DFT results

Within DFT-r2SCAN, hexagonal RbTe (rubidium telluride) in P-62m, No. 189 (at 0.5 GPa) is found to have a unit-cell edge length a of 9.895 Å, a c of 6.617 Å, a ρ of 3.784 g cm⁻³ and a ⟨dNN⟩ of 3.242 Å. Experiment gives TiCoSi (Pnma) a = 6.1 Å (powder, Guinier X-ray diffraction, on the paper's own axes). TiCoSi in Pnma (-1% uniaxial strain along [100]) was studied in DFT-r2SCAN, where its unit-cell edge length a equals 6.038 Å, its b equals 3.702 Å, its c equals 6.838 Å, its ρ equals 5.862 g cm⁻³, its ⟨dNN⟩ equals 2.378 Å and its shortest Ti–X distance (X in the first shell) equals 2.597 Å. In the lab, C6H11AuCl2S3 (P212121) shows a = 8.439, b = 9.087, c = 14.96 Å (173 K, diffraction, on the paper's own axes). orthorhombic C6H11AuCl2S3 in P2_12_12_1, No. 19 (+2% uniaxial strain along [001]) was studied in HSE06+D3, where its unit-cell edge length a equals 8.342 Å, its b equals 9.145 Å, its c equals 15.37 Å, its ρ equals 2.534 g cm⁻³, its ⟨dNN⟩ equals 1.336 Å and its shortest H–X distance (X in the first shell) equals 1.089 Å. Within DFT-r2SCAN, tetragonal CuCo2Al3 intermetallic in I4/mmm, No. 139 is found to have a unit-cell edge length a of 4.017 Å, a c of 17.52 Å, a ρ of 6.166 g cm⁻³, a ⟨dNN⟩ of 2.452 Å, a shortest Al–X distance (X in the first shell) of 2.430 Å and a largest Al–ligand distance in the first coordination shell of 2.969 Å. Within DFT-HSE06, PbCd2ZnSe4 in Cm (+0.8% biaxial strain in the (010) plane) is found to have a unit-cell edge length a of 15.62 Å, a b of 4.259 Å, a c of 8.217 Å, a ρ of 5.738 g cm⁻³, a ⟨dNN⟩ of 2.599 Å and a shortest Se–X distance (X in the first shell) of 2.466 Å. tetragonal ZrTiPd2Si2 (zirconium titanium palladium silicide) in P-4m2, No. 115 (P-4m2 order with 33% unlike pairs) was studied in DFT-r2SCAN, where its unit-cell edge length a equals 4.411 Å, its c equals 5.706 Å, its ρ equals 6.105 g cm⁻³ and its ⟨dNN⟩ equals 2.608 Å. monoclinic RhAg3Cu4 intermetallic in P2/m, No. 10 (+0.8% biaxial strain in the (001) plane) was studied in DFT-r2SCAN, where its unit-cell edge length a equals 4.750 Å, its b equals 2.727 Å, its c equals 8.875 Å, its ρ equals 9.976 g cm⁻³, its ⟨dNN⟩ equals 2.631 Å and its shortest Ag–X distance (X in the first shell) equals 2.616 Å. Experiment gives C4H6N2S2Sn (Pmmn) a = 7.769, b = 9.654, c = 5.569 Å (174 K, diffraction, on the paper's own axes). Within HSE06+D3, orthorhombic C4H6N2S2Sn in Pmmn, No. 59 (at 2 GPa) is found to have a unit-cell edge length a of 7.425 Å, a b of 9.206 Å, a c of 5.474 Å, a ρ of 2.352 g cm⁻³, a ⟨dNN⟩ of 1.244 Å and a shortest S–X distance (X in the first shell) of 1.592 Å. Within DFT-r2SCAN, CuTePSe in R3m is found to have a unit-cell edge length a of 4.343 Å, a c of 17.80 Å, a ρ of 5.160 g cm⁻³ and a ⟨dNN⟩ of 2.444 Å. hexagonal Ni6CuGe (nickel copper germanide) in P-6m2, No. 187 (+2% uniaxial strain along [1-100]) was studied in DFT-PBEsol, where its unit-cell edge length a equals 5.032 Å, its c equals 4.019 Å, its ρ equals 9.334 g cm⁻³, its ⟨dNN⟩ equals 2.452 Å, its shortest Ge–X distance (X in the first shell) equals 2.463 Å and its largest Ge–ligand distance in the first coordination shell equals 2.520 Å. Within DFT-r2SCAN, monoclinic Pd8AuGe2 (palladium gold germanide) in C2/m, No. 12 (+1.5% biaxial strain in the (001) plane) is found to have a unit-cell edge length a of 14.38 Å, a b of 4.059 Å, a c of 6.363 Å, a ρ of 11.59 g cm⁻³, a ⟨dNN⟩ of 2.490 Å and a shortest Ge–X distance (X in the first shell) of 2.412 Å. Within DFT-r2SCAN, cubic PdAgZnIn intermetallic in F-43m, No. 216 is found to have a unit-cell edge length a of 6.427 Å, a ρ of 9.872 g cm⁻³ and a ⟨dNN⟩ of 2.783 Å.